BaPd$_5$ (space group P6/mmm), copper-on-palladium substitution (8-fold site), substitution level 1/30
functional: PBEsol
density of states N(E) averaged over approximately E$_F$ ± 0.4 eV: 0.853 states/eV per atom

Ge$_5$NiRu$_4$ (space group C2/m)
functional: HSE12
density of states N(E) averaged over approximately E$_F$ ± 0.4 eV: 0.383 states/eV per atom

quaternary Heusler CoCrFeGe (space group F$\bar{4}$3m)
functional: PBEsol
net magnetic moment μ: 0.75 μ_B/atom
measured: saturation moment per atom = 0.75 μB (polycrystal, 5 K, M(H) in a PPMS)

AgCl$_2$Li (space group P$\bar{4}$m2), neutral argon interstitial defect, 32-atom host supercell, chemical potentials taken from the elemental phases
functional: PBEsol
formation energy: 1.18 eV

Ta5Pd (space group P4/mmm), (110) surface, 4.6 Å film
functional: PET-OMAD-S (machine-learned potential)
surface formation energy: 2.43 J/m2

C$_6$Hf$_2$Ta$_3$V (space group C2/m), neutral vacancy on the carbon sublattice (next to 3 Hf and 3 Ta), 36-atom host supercell, chemical potentials taken from the elemental phases
functional: HSE06
remark: doubtful: it includes the strain energy of another functional's geometry
formation energy: 0.80 eV

ZnZr$_5$ (space group P4/mmm), (1 1 0) surface plane, thickness t = 8.9 Å
functional: optB88-vdW
calculated band gap: 0.00 eV

AsSe$_3$Y$_4$ (space group Pm$\bar{3}$m), chlorine-on-selenium substitution, substitution level 1/12
functional: r2SCAN
ΔE$_{sub}$: 1.39 eV

CsNa$_2$SbSe$_4$ (space group I$\bar{4}$2m), neutral antimony on the sodium site, 32 atoms/cell
functional: HSE06
calculated largest energy gap near the Fermi level: 1.316 eV
calculated HOMO-LUMO energy gap ΔE$_{HL}$: 0.800 eV

Pd2Au3CuSn6 (space group P-3m1), (10-10) surface, 10.9 Å film
functional: PBEsol
surface formation energy: 0.88 J/m2

ordered Mg$_{0.5}$Zn$_{0.5}$S (space group P$\bar{4}$m2), neutral helium interstitial defect, 32-atom supercell at +1.5% equibiaxial strain parallel to (001), pure elements as reservoirs
functional: LAK
remark: doubtful: it includes the strain energy of another functional's geometry
formation energy: 0.69 eV

Ga$_2$Ir$_4$MgSc (space group P4/mmm)
functional: WC
density of states N(E) averaged over approximately E$_F$ ± 0.4 eV: 0.216 states/eV per atom

B$_2$CaH$_{16}$N$_4$ (space group C2/m)
functional: r2SCAN+D3(BJ)
length of lattice vector a: 9.782 Å
unit-cell parameter b: 8.531 Å
c-axis lattice parameter: 4.566 Å

CoCuNi$_2$ (space group P4/mmm), (1 1 0) surface plane, thickness t = 5.2 Å
functional: HSE06
remark: doubtful: it includes the strain energy of another functional's geometry
surface formation energy: 1.45 J/m2

ordered InSe$_{0.5}$S$_{0.5}$ (space group Pmn2$_1$), (1 1 0) surface plane, thickness t = 7.6 Å
functional: r2SCAN+D4
E$_{vac}$ − E$_{VBM}$: 5.78 eV

SrSO2 (space group Aea2)
functional: LAK
remark: doubtful: the cell and its end members may not have kept one structure
SrS$_3$–SrO$_3$ mixing energy (Aea2 endmembers as reference): -612.8 meV/atom